Calculated properties

1. monoclinic copper nickel telluride (Cu<sub>14</sub>Ni<sub>2</sub>Te<sub>15</sub>) (Pm, No. 6): r2SCAN compression modulus 13 GPa
2. tetragonal MgSO<sub>4</sub> (I4<sub>1</sub>/amd, No. 141): r2SCAN density ρ 3.27 g/cm³, decomposition energy ΔE<sub>d</sub> (compound minus competing phases) 73 meV/atom, cohesive energy of the solid 4.72 eV/atom; vs experiment: MgSO4 (orthorhombic): density = 2.908 g/cm³ (calculated crystallographic density); MgSO4 (phase not stated): cohesive energy = 4.668 eV per atom (from formation enthalpy)
3. CsSi27Sb3 (P-31m): r2SCAN formation energy per atom 0.01 eV/atom
4. Hf3Co8Ni4 (Fm-3m): r2SCAN elastic shear modulus 77 GPa, Young's modulus (Y) 202 GPa
5. rhombohedral BaHf(BO<sub>3</sub>)<sub>2</sub> (R-3, No. 148): r2SCAN magnetic moment per atom 0.00 μ_B/atom
6. orthorhombic LiOH·H<sub>2</sub>O (Ama2, No. 40): r2SCAN+rVV10 magnetic moment per atom 0.00 μ_B/atom
7. Ba7NiFe8As16O44 (Pm): r2SCAN+U elastic shear modulus 33 GPa, Young's modulus (Y) 84 GPa
8. tetragonal AgHg<sub>2</sub>BS<sub>4</sub> (I-42m, No. 121): r2SCAN magnetic moment per atom 0.00 μ_B/atom
9. orthorhombic As<sub>2</sub>O<sub>5</sub>: the study of doping limits (r2SCAN, against HSE06's band edges) p-type doping limit above the VBM 1.36 eV
10. orthorhombic iron oxide (Fe<sub>2</sub>O<sub>3</sub>) (Imm2, No. 44), (110)-oriented surface: r2SCAN surface energy σ 0.87 J m⁻²; vs experiment: Fe2O3 (R-3c): mean surface energy = 1.357 J/m²
11. triclinic Ag<sub>4</sub>AuRu<sub>3</sub>(SO<sub>4</sub>)<sub>8</sub> (P-1, No. 2): r2SCAN (remark: the magnetic order is undecided) largest atomic magnetic moment 0.88 μB, μ_0M_s 0.09 T, E(lowest non-FM order) − E(FM) 0.0 meV per magnetic atom
12. AcOBr (P4/nmm), (001) surface: r2SCAN+rVV10 IP 7.16 eV
13. cubic strontium yttrium palladium boride (SrYPd<sub>6</sub>B) (F-43m, No. 216): r2SCAN density ρ 9.23 g/cm³, decomposition energy ΔE<sub>d</sub> (compound minus competing phases) -1 meV/atom, cohesive energy of the solid 4.80 eV/atom, density of states at the Fermi level 0.31 per eV per atom
14. monoclinic TlLaGe<sub>2</sub>O<sub>6</sub> (C2/c, No. 15): HSE06 calculated band gap E<sub>g</sub> 4.82 eV
15. tetragonal SmMgSn intermetallic (I4/mmm, No. 139): r2SCAN cell volume per atom 26.6 Å³ per atom
16. tetragonal BaCuSeF(102) (P4/nmm, No. 129): RPBE RPBE-calculated hydrogen adsorption energy ΔE_H* 0.82 eV
17. orthorhombic cesium telluride (Cs<sub>2</sub>Te<sub>2</sub>) (Pbam, No. 55), (031)-oriented surface: r2SCAN+rVV10 surface energy σ 0.29 J m⁻²
18. orthorhombic manganese vanadium oxide (MnV<sub>2</sub>O<sub>3</sub>) (Cmcm, No. 63): r2SCAN density ρ 5.66 g/cm³, decomposition energy ΔE<sub>d</sub> (compound minus competing phases) 137 meV/atom, cohesive energy of the solid 5.58 eV/atom
19. orthorhombic copper aluminum telluride (Cu<sub>2</sub>AlTe<sub>3</sub>) (Imm2, No. 44): r2SCAN formation energy per atom -0.31 eV/atom
20. tetragonal titanium tantalum nickel telluride (Ti<sub>2</sub>Ta<sub>3</sub>Ni<sub>13</sub>Te<sub>2</sub>) (P-4m2, No. 115), (001)-oriented surface: RPBE RPBE-calculated hydrogen adsorption energy ΔE_H* -0.19 eV, RPBE-calculated sulfur adsorption energy ΔE_S* 1.63 eV, hydrogen adsorption energy minus sulfur adsorption energy calculated with the RPBE functional -1.82 eV
21. MnSnSi2O6 (C2/c): r2SCAN+U cell volume per atom 12.3 Å³ per atom
22. triclinic Cd<sub>10</sub>P<sub>2</sub>O<sub>4</sub>S<sub>9</sub>F<sub>4</sub> (P1, No. 1): G₀W₀@r2SCAN calculated E<sub>g</sub>^G₀W₀ 2.71 eV
23. rhombohedral scandium titanium carbide (Sc<sub>6</sub>Ti<sub>21</sub>C<sub>26</sub>) (R-3m, No. 166): r2SCAN (remark: the magnetic order is undecided) magnetic moment per atom 0.02 μ_B/atom
24. litharge (PbO): HSE06+D3 cell volume per atom 19.1 Å³ per atom; vs experiment: volume = 19.83 Å³/atom (295 K, diffraction)
25. tetragonal Ca<sub>4</sub>LaPd<sub>3</sub> intermetallic (I4/mcm, No. 140), (112)-oriented surface: r2SCAN surface energy σ 0.66 J m⁻²
26. rhombohedral hafnium mercury nitride (Hf<sub>5</sub>Hg<sub>3</sub>N<sub>3</sub>) (R3m, No. 160): r2SCAN magnetic moment per atom 0.00 μ_B/atom
27. tetragonal Zn<sub>4</sub>SnP<sub>2</sub>S<sub>3</sub> (I-4m2, No. 119): HSEsol magnetic moment per atom 0.00 μ_B/atom
28. hexagonal titanium aluminum oxide (Ti<sub>4</sub>AlO<sub>2</sub>) (P6<sub>3</sub>/mmc, No. 194), (0001)-oriented surface: r2SCAN surface energy σ 1.94 J m⁻²
29. CsAgHfTe3 (P21/m): r2SCAN+rVV10 density ρ 6.58 g/cm³, decomposition energy ΔE<sub>d</sub> (compound minus competing phases) -3 meV/atom, cohesive energy of the solid 3.95 eV/atom
30. Sc3HfAs4 (Pm-3m): r2SCAN formation energy per atom -1.50 eV/atom
31. monoclinic thallium scandium sulfide (TlSc<sub>3</sub>S<sub>5</sub>) (P2<sub>1</sub>/m, No. 11), (100)-oriented surface: the study of adsorption in HSE06 (starting from r2SCAN+rVV10's structures) HSE06 adsorption energy of CO -0.42 eV
32. Ga7RhO12 (P-1): HSE06 cell volume per atom 10.6 Å³ per atom